First-principles data

Q: What does GFN1-xTB (tight binding) give for ordered In0.2Ga0.8As (R3m)?
A: The average volume per atom is 24.2 A^3/atom.

Task: estimate the DFT (PBEsol) result for PbCaO2 (Pnma) (at 8 GPa).
Answer: average volume per atom 15.1 A^3/atom

Q: What does DFT (PBEsol) give for MgGa4O7 (C2/c) (at 1.5 GPa)?
A: The average volume per atom is 12.2 A^3/atom.

Q: What does PET-OMAD-S (machine-learned potential) give for platinum digermanide (Pnnm) ((001) in-plane biaxial strain of +2%)?
A: The average volume per atom is 17.7 A^3/atom.
When unstrained PtGe2 (Pnnm) is measured, the volume is 17.39 Å³/atom (diffraction).

Task: estimate the DFT (r2SCAN) result for AlB3N4 (P-4m2) (at p = 3 GPa).
Answer: average volume per atom 6.9 A^3/atom

Q: What does DFT (r2SCAN) give for SrNiO3 (Pm-3m)?
A: The average volume per atom is 10.9 A^3/atom.

Q: What does LAK give for AlB2-type chromium diboride?
A: The average volume per atom is 8.1 A^3/atom.
In experiments on CrB2 (P6/mmm), the volume is 7.82 Å³/atom (diffraction).

Q: What does DFT (r2SCAN) give for CsNaCdO2 (C2/m)?
A: The average volume per atom is 18.9 A^3/atom.

Q: What does DFT (r2SCAN) give for Ca3InO (Pm-3m)?
A: The average volume per atom is 22.9 A^3/atom.

Task: estimate the B3LYP result for Y5InN6 (P2/m).
Answer: average volume per atom 14.6 A^3/atom

Task: estimate the hybrid DFT (HSE06) result for Pb2Sn2Te2SSe (Cm).
Answer: average volume per atom 30.7 A^3/atom

Task: estimate the r²SCAN+D3(BJ) result for Na3AgCl3Br (Pm-3m).
Answer: average volume per atom 22.2 A^3/atom

Task: estimate the hybrid DFT (HSE06) result for ZrIrZnIn (F-43m) (-1% strain applied along the [110] axis).
Answer: average volume per atom 17.3 A^3/atom

Task: estimate the DFT (PBEsol) result for Y2Ni2Te (P-6m2) (-1% biaxial strain in the (0001) plane).
Answer: average volume per atom 21.2 A^3/atom

Q: What does MACE-MPA-0 (machine-learned potential) give for Ba2PdH4 (I4/mmm)?
A: The average volume per atom is 18.0 A^3/atom.

Task: estimate the hybrid DFT (HSE06) result for CdZrIrNi (F-43m).
Answer: average volume per atom 16.3 A^3/atom

Q: What does DFT (r2SCAN) give for Ru5Cu (P-62m)?
A: The average volume per atom is 13.2 A^3/atom.

Task: estimate the PET-OMAD-S (machine-learned potential) result for LaGaSe2 (P21).
Answer: average volume per atom 24.2 A^3/atom

Q: What does hybrid DFT (HSE06) give for Cd2Pb2AsP2Sb (C2)?
A: The average volume per atom is 29.8 A^3/atom.

Task: estimate the r²SCAN+D3(BJ) result for Ag2InGaO4 (P-6m2).
Answer: average volume per atom 13.2 A^3/atom

Task: estimate the DFT (PBEsol) result for Co5Ga (Cmmm).
Answer: average volume per atom 10.8 A^3/atom

Q: What does rVV10 give for ZrSn2S5Se (P3m1) ((0001) in-plane biaxial strain of -1.6%)?
A: The average volume per atom is 23.5 A^3/atom.

Q: What does DFT (PBEsol) give for MgCdZn4O6 (P3m1)?
A: The average volume per atom is 12.4 A^3/atom.

Q: What does SevenNet-l3i5 (machine-learned potential) give for NiRu2 (P-3m1)?
A: The average volume per atom is 13.4 A^3/atom.

Q: What does DFT (r2SCAN) give for Mg2Pb2SeTe3 (P-4m2)?
A: The average volume per atom is 38.5 A^3/atom.

Task: estimate the HISS result for KNi2Se2 (I4/mmm) (at p = 12 GPa) (remark: doubtful: it relaxed to a cell whose proportions differ from the given one's by over 8%).
Answer: average volume per atom 16.6 A^3/atom
Experiment gives KNi2Se2 (I4/mmm) at ambient pressure a volume of 20.49 Å³/atom (diffraction).

Task: estimate the r²SCAN+D3(BJ) result for Nb5Ga (P2/m) (-1.5% strain applied along the [100] axis).
Answer: average volume per atom 17.1 A^3/atom

Task: estimate the DFT (PBEsol) result for nickel disilicide (Fm-3m).
Answer: average volume per atom 13.1 A^3/atom
In experiments on NiSi2 (Fm-3m), the volume is 13.17 Å³/atom (diffraction).

Task: estimate the MS-B86bl result for CrB-type YGe.
Answer: average volume per atom 22.7 A^3/atom

Q: What does DFT (PBEsol) give for Pd2CuAl3 (P4/mmm)?
A: The average volume per atom is 13.7 A^3/atom.

Task: estimate the DFT (r2SCAN) result for ordered Mg0.25Zn0.75O (P-4m2).
Answer: average volume per atom 11.8 A^3/atom

Q: What does hybrid DFT (HSE06) give for CaMgZn2Al (I-4m2) ((001) in-plane biaxial strain of -1.5%)?
A: The average volume per atom is 20.9 A^3/atom.